Computed values

film of Fm3̄m PbS(100) on P4mm PbTiO₃(210) by r2SCAN+rVV10 with HSE06 band edges -> valence-band edge of PbS above that of PbTiO₃ 1.72 eV, conduction-band edge of PbS above that of PbTiO₃ -0.697 eV
Zr3Ti2CuBi3 [P63/mcm] by r2SCAN+rVV10 -> formation enthalpy -0.41 eV/atom
I4mm BaSrTi₂O₆(100) [perovskite (110)] deposited on Cmc2₁ Bi₂SiO₅(110) by r2SCAN+rVV10 -> interfacial work of separation 1.15 J/m², minimum atom–atom distance between film and substrate 2.10 Å, interface dipole Δ 0.454 eV
Hg₀.₁₂₅Cd₀.₅₆₂₅Mg₀.₃₁₂₅Se₀.₂₅Te₀.₇₅/Mg₀.₉₃₇₅Hg₀.₀₆₂₅Te heterojunction grown on CdTe(001) by HSE06 + SOC -> conduction-band edge of Mg0.9375Hg0.0625Te above that of Hg0.125Cd0.5625Mg0.3125Se0.25Te0.75 1.06 eV, valence-band edge of Hg0.125Cd0.5625Mg0.3125Se0.25Te0.75 above that of Mg0.9375Hg0.0625Te 0.376 eV, theoretical E_g(Hg₀.₁₂₅Cd₀.₅₆₂₅Mg₀.₃₁₂₅Se₀.₂₅Te₀.₇₅) 1.25 eV, theoretical E_g(Mg0.9375Hg0.0625Te) 2.68 eV
bilayer with CF on top of MoS₂ by r2SCAN+rVV10 with HSE06 band edges (remark: this method failed a lab check: barrier for holes) -> valence-band edge of MoS₂ above that of CF 2.73 eV
film of I4₁/a NbO₂(100) on I4̄2d CdSnAs₂(101) by r2SCAN+rVV10 with HSE06 band edges -> valence-band edge of NbO₂ above that of CdSnAs₂ -0.428 eV, conduction-band edge of NbO₂ above that of CdSnAs₂ 0.898 eV
Pnma GeSe(100) on Fm-3m CaF2(111) by r2SCAN+rVV10 with HSE06 band edges -> valence-band edge of GeSe above that of CaF₂ 4.82 eV, conduction-band edge of GeSe above that of CaF₂ -3.34 eV
OsSi₂ [Cmce] by r²SCAN -> volumetric mass density 9.66 g/cm^3, decomposition energy (negative if stable) -105 meV atom⁻¹, E_coh per atom 6.30 eV/atom [experiment: density = 9.66 g/cm³ (orthorhombic)]
Ge(111) covered by Y₃Ge₅ by r2SCAN with HSE06 band edges -> Φ_Bn 0.142 eV, Φ_Bp 0.510 eV
film of P4₂/mcm AgTaF₆(102) on P3₂21 SiO₂(011̄1) by r2SCAN+rVV10 with HSE06 band edges -> valence-band edge of AgTaF₆ above that of SiO₂ 0.881 eV, conduction-band edge of AgTaF₆ above that of SiO₂ -1.78 eV
film of Pnma BaSi₂O₅(100) on P3̄m1 CaI₂(0001) by r2SCAN+rVV10 with HSE06 band edges -> valence-band edge of BaSi₂O₅ above that of CaI₂ 0.600 eV, conduction-band edge of BaSi₂O₅ above that of CaI₂ 3.00 eV
Pm3̄m ScPd₃(110) deposited on Pnma Sb₂S₃(100) by r2SCAN+rVV10 -> minimum atom–atom distance between film and substrate 2.43 Å, interface dipole Δ -0.893 eV
V(110)/ThO₂(111) (fluorite type) interface by r2SCAN+rVV10 -> interfacial distance 1.45 Å
Ta(110)/ZrO₂(111) (baddeleyite structure) interface by r2SCAN+rVV10 (remark: this method failed a lab check: a work of adhesion's change between two substrates) -> interfacial work of separation 2.38 J/m², work of adhesion (lesser of the work of separation and twice the metal surface energy) 2.38 J/m², Young–Dupré contact angle 99.6 °
Ti3InC2 [P63/mmc] by r²SCAN -> volume 13.4 Å³/atom
Nb₃TaTe₈ [P6̄m2] by r2SCAN+rVV10 -> B_0 33 GPa
Fm3̄m MgO(100) deposited on C2/m Ga₂O₃(100) by r2SCAN+rVV10 -> interfacial work of separation 2.13 J/m², minimum atom–atom distance between film and substrate 2.03 Å, interface dipole Δ -1.29 eV
SrGeSe2 [Pmc21], start: r²SCAN by G0W0 from r2SCAN -> lowest direct QP gap from one-shot GW starting from r2SCAN 1.35 eV, minimum direct gap minus fundamental gap from G0W0 on top of r2SCAN 0.03 eV
bilayer with GaS on top of SnSe₂ by r2SCAN+rVV10 -> E_bind 12.5 meV/Å², interlayer distance 3.51 Å, interface dipole Δ -0.0368 eV
film of P3̄m1 ZrS₂(0001) on Fm3̄m NaF(100) by r2SCAN+rVV10 with HSE06 band edges -> valence-band edge of ZrS₂ above that of NaF 1.43 eV, conduction-band edge of ZrS₂ above that of NaF -5.73 eV
P6₃/mmc La(0001) deposited on I4₁/amd HfSiO₄(101) by r2SCAN+rVV10 (remark: this method failed a lab check: work of separation) -> interfacial work of separation 1.74 J/m²
film of I4/mmm Bi₂O₂Te(103) on R3̄ Ba₂BiSbO₆(112̄0) by r2SCAN+rVV10 with HSE06 band edges -> valence-band edge of Bi₂O₂Te above that of Ba₂BiSbO₆ 1.63 eV, conduction-band edge of Bi₂O₂Te above that of Ba₂BiSbO₆ -0.873 eV
Im-3m Li(100) on P-62m Yb3Si5(10-10) by r2SCAN+rVV10 -> interfacial work of separation 1.69 J/m², minimum atom–atom distance between film and substrate 2.51 Å
In0.3125Ga0.6875As/In0.1875Ga0.8125As0.75Sb0.25 on GaAs(001) by HSE06 + SOC -> conduction-band edge of In₀.₁₈₇₅Ga₀.₈₁₂₅As₀.₇₅Sb₀.₂₅ above that of In₀.₃₁₂₅Ga₀.₆₈₇₅As 0.178 eV, valence-band edge of In₀.₃₁₂₅Ga₀.₆₈₇₅As above that of In₀.₁₈₇₅Ga₀.₈₁₂₅As₀.₇₅Sb₀.₂₅ -0.331 eV, theoretical E_g(In₀.₃₁₂₅Ga₀.₆₈₇₅As) 0.878 eV, theoretical E_g(In₀.₁₈₇₅Ga₀.₈₁₂₅As₀.₇₅Sb₀.₂₅) 0.726 eV
P6/mmm CoSn(0001) deposited on P6₃/mmc WSe₂(0001) by r2SCAN+rVV10 -> minimum atom–atom distance between film and substrate 2.35 Å, interface dipole Δ 0.427 eV
I41/amd Sn(101) on Pnnm NiSb2(010) by r2SCAN+rVV10 -> interfacial work of separation 1.19 J/m², minimum atom–atom distance between film and substrate 2.56 Å, contact potential difference Φ(Sn) − Φ(NiSb₂) -0.607 eV
Cmcm YGe(010) deposited on Pmn2₁ Cu₂MgSiSe₄(010) by r2SCAN+rVV10 -> minimum atom–atom distance between film and substrate 2.39 Å, interface dipole Δ -1.95 eV
β-FeSi₂ by r²SCAN -> volume 12.2 Å³/atom [experiment: volume = 12.54 Å³/atom (diffraction)]
Fd3̄m Mg₂GeO₄(110) deposited on Fm3̄m Li₂Te(110) by r2SCAN+rVV10 -> interfacial work of separation 1.41 J/m², minimum atom–atom distance between film and substrate 1.86 Å, interface dipole Δ -0.679 eV
Pmmn Ag3Sn(100) on C2/m BaBiO3(001) by r2SCAN+rVV10 -> minimum atom–atom distance between film and substrate 2.00 Å, interface dipole Δ 1.13 eV
Fd3̄m C(111) deposited on P2₁/c Mg₃P₂O₈(011) by r2SCAN+rVV10 -> minimum atom–atom distance between film and substrate 1.42 Å
P3̄m1 PtSe₂(0001) deposited on Fm3̄m Ni(111) by r2SCAN+rVV10 -> interfacial work of separation 1.71 J/m², minimum atom–atom distance between film and substrate 2.23 Å, contact potential difference Φ(PtSe₂) − Φ(Ni) -0.0192 eV